Computed values

Co9Cl [#129] by DFT-PBE → cell volume per atom 13.1 Å³ per atom
CeZnSi [#194] by DFT-r2SCAN → cell volume per atom 21.5 Å³ per atom
Fe3Ga3O8 [#12] by r2SCAN+U → cell volume per atom 10.5 Å³ per atom
EuIn2 [#194] by DFT-r2SCAN → cell volume per atom 28.2 Å³ per atom [measured: volume = 28.11 Å³/atom (diffraction)]
Rb2Ni(PO4)(OH) [#9] by DFT-r2SCAN → cell volume per atom 16.0 Å³ per atom
RbBiO2 [#15] by DFT-HSE06 → cell volume per atom 22.1 Å³ per atom
Ca4Au5Cd3 [#6] by DFT-r2SCAN → cell volume per atom 23.1 Å³ per atom
TiCl3 [P63/mcm] by DFT-PBE → cell volume per atom 31.3 Å³ per atom [measured: TiCl3 (R-3): volume = 24.04 Å³/atom (diffraction)]
U2Ir3Si5 [#72] by DFT-r2SCAN → cell volume per atom 16.8 Å³ per atom
Sc3Mg2ZrSi4 [#38] by DFT-r2SCAN → cell volume per atom 18.5 Å³ per atom
Cs2Ta3I6Cl3 [C2/m] by rev-vdW-DF2 → cell volume per atom 36.5 Å³ per atom
LiAs [#14] by DFT-r2SCAN → cell volume per atom 18.1 Å³ per atom [measured: volume = 18.01 Å³/atom (diffraction)]
La3ScAs5 [P63/mcm] by DFT-PBE → cell volume per atom 24.0 Å³ per atom
NaMgP [#129] by DFT-PBE → cell volume per atom 21.6 Å³ per atom
Li3IrO4 [#65] by DFT-r2SCAN → cell volume per atom 9.0 Å³ per atom
Na3Mn2Sb3O12 [P1] by r2SCAN+U → cell volume per atom 12.1 Å³ per atom
NbIBr3 [#12] by r2SCAN+rVV10 → cell volume per atom 30.8 Å³ per atom
La2Al3SiH2 [Imm2] by DFT-r2SCAN → cell volume per atom 18.0 Å³ per atom
MoSiO4 [#141], without spin polarization by DFT-r2SCAN → cell volume per atom 10.3 Å³ per atom
LiNiIn2 [Fm-3m] by DFT-r2SCAN → cell volume per atom 16.1 Å³ per atom
KLi2As [Pmmn] by DFT-HSE06 → cell volume per atom 23.2 Å³ per atom
BiCuP2Se6 [#163] by r2SCAN+rVV10 → cell volume per atom 24.6 Å³ per atom [measured: volume = 24.57 Å³/atom (293 K, diffraction)]
K2PdRhF6 [P4/m] by DFT-r2SCAN → cell volume per atom 15.1 Å³ per atom
BaCuO2I [#63] by DFT-HSE06 → cell volume per atom 24.1 Å³ per atom
V2OCl2 [I4/mmm] by r2SCAN+rVV10 → cell volume per atom 17.3 Å³ per atom
VMo2C2 [#36] by DFT-r2SCAN → cell volume per atom 11.1 Å³ per atom
KNiO2 [P4/nmm] by DFT-r2SCAN → cell volume per atom 14.0 Å³ per atom
ThHfN3 [Cmce] by DFT-r2SCAN → cell volume per atom 15.5 Å³ per atom
Ta7Fe4Si2C7 [#107] by DFT-r2SCAN → cell volume per atom 11.3 Å³ per atom
Cs3CuF5 [#15] by DFT-r2SCAN → cell volume per atom 22.6 Å³ per atom
Li7Pb2 [#164] by DFT-r2SCAN → cell volume per atom 18.5 Å³ per atom [measured: volume = 18.66 Å³/atom (diffraction)]
anti-CdCl2-type Y2C by r2SCAN+rVV10 → cell volume per atom 22.9 Å³ per atom [measured: volume = 22.71 Å³/atom (diffraction)]